Within GGA-PBEsol, Mg8Cu2AlZn (P422) (+1% uniaxial strain along [001]) (remark: without LO-TO splitting) is found to have a top zone-centre optical mode of 302 cm-1.

Zn4SSe2Te (I-42m) (-1% uniaxial strain along [001]) was studied in r2SCAN meta-GGA (remark: without LO-TO splitting), where its top zone-centre optical mode equals 293 cm-1.

Within HSE06 hybrid DFT, SrRuP (P4/nmm) (-0.8% isotropic strain within the (001) plane) (remark: without LO-TO splitting) is found to have a top zone-centre optical mode of 383 cm-1.

In the lab, unstrained SrTiO3 (cubic perovskite, Pm-3m) shows a highest zone-centre phonon of 544 cm⁻¹ (single crystal, 300 K, infrared ellipsometry). antiferrodistortive SrTiO3 ([110]–[001] shear strain: +1.2%) was studied in rigid-ion Morse (force field) (remark: doubtful; without LO-TO splitting), where its top zone-centre optical mode equals 859 cm-1.